Calculated properties

formula	space group	method	remark	ΔEf [eV/atom]	expt.
Ba1 Ge1 Mg1 Se4	No. 125	PBEsol	-	-1.10	-
Ba1 In3 Ru1	No. 221	SOGGA	-	-0.25	-
Al4 Bi1 Ga1 P4	No. 160	PBEsol+D3(BJ)	doubtful: it includes the strain energy of another functional's geometry	-0.26	-
Cu2InSnSb2	R3m	PET-OMat-S (machine-learned potential)	doubtful: it relaxed to a cell whose proportions differ from the given one's by over 8%	0.04	-
Ag2Cu3Zn	P4/mmm	LDA	-	0.03	-
ScTa2Al4	I4/mmm	AM05	-	-0.33	-
Hf2 N2 O1	No. 139	WC	-	-2.51	-
Mn1 S2 Zn1	No. 115	LDA	-	-0.53	-
F2 Te1 Th1	No. 59	PBEsol	-	-2.99	-
Bi1 Cd1 Na1 Sr1	No. 216	LDA	-	-0.54	-
Ir1 Ru1	No. 166	HSE06	doubtful: it includes the strain energy of another functional's geometry	0.01	-
RbAuO2	Cmcm	PBEsol	-	-0.84	-
Hf2 N1 Zn1	No. 166	r²SCAN	-	-1.05	-
Al2 Pt1 Rh1	No. 65	r²SCAN	-	-1.07	-
Sc3Zn2Cd	P4/mmm	vdW-DF2	doubtful: it includes the strain energy of another functional's geometry	-0.34	-
Ga4 Hg1 La2 Pd2 Zn1	No. 21	r²SCAN	-	-0.68	-
Sc3ZrCu2	P4/mmm	r2SCAN+D3(BJ)+SOC	-	-0.19	-
BaNiGe	P4/nmm	r²SCAN	-	-0.50	-
Al4 Cu2 Fe1	No. 139	PET-OMat-S (machine-learned potential)	-	-0.24	-
KInMo2O8	P-3m1	PBEsol	-	-1.99	-
Ba2 Cu1 N2	No. 139	r²SCAN	-	-0.46	-
spinel cadmium aluminum oxide	-	LDA	-	-2.73	formation enthalpy -1917 kJ/mol (298 K, Kubaschewski's thermochemical tables)
Br2 Pt1 S1	No. 11	TPSS	doubtful: it includes the strain energy of another functional's geometry	-0.17	-
Al3 As6 Ga2 In1	No. 156	LDA	-	-0.35	-
BaMgGaSn2	I-4m2	r²SCAN	-	-0.46	-
Ag1 In2 Li1 S4	No. 82	r²SCAN	-	-0.87	-
orthorhombic zinc germanium dinitride	-	WC	doubtful: it includes the strain energy of another functional's geometry	-0.28	-
Au2 Ba1 In1 S4	No. 23	HSE06	-	-0.81	-
BaCuZnIn	R3m	r²SCAN	-	-0.24	-
Mg1 Pb3 S4	No. 12	HSE06	-	-0.78	-
Ag1 Pt1 Ti2	No. 123	optB86b-vdW	-	-0.41	-
CaAg2Se2	I4/mmm	PET-OMat-S (machine-learned potential)	-	-0.72	-